Computed values

| compound | space group | theory | result | observed |
|---|---|---|---|---|
| HfTiMo | Imma | a learned potential, harmonic, on a structure that the potential relaxed and DFT didn't | wavenumber of the lowest-lying q = 0 optical phonon computed with an ML potential (negative for an unstable mode) 114 cm^-1; ω<sub>max</sub>(Γ) (MLIP, no LO-TO splitting) 333 cm^-1; minimum phonon frequency over cell-doubling q-points with a machine-learned interatomic potential (negative values denote imaginary frequencies) 61 cm^-1; largest imaginary phonon frequency from a machine-learning potential (given as negative, 0 if none) 0 cm^-1; maximum phonon frequency (machine-learning potential) 333 cm^-1; mean phonon frequency ⟨ω⟩ (MLIP) 151 cm^-1 | - |
| SrI<sub>2</sub> (strontium iodide) | Pnnm | r2SCAN+rVV10 | cell volume per atom 46.1 Å^3/atom | SrI2 (Pbca): volume = 41.18 Å³/atom (diffraction) |
| LiCaMgSiN3 | C2/m | r2SCAN meta-GGA | magnetic moment 0.00 μ_B/atom | - |
| YHI | R-3m | r2SCAN+rVV10 | ρ 5.15 g/cm^3; energy above the lowest-energy combination of other phases -40 meV atom⁻¹; D(E<sub>F</sub>) 0.11 per eV per atom | - |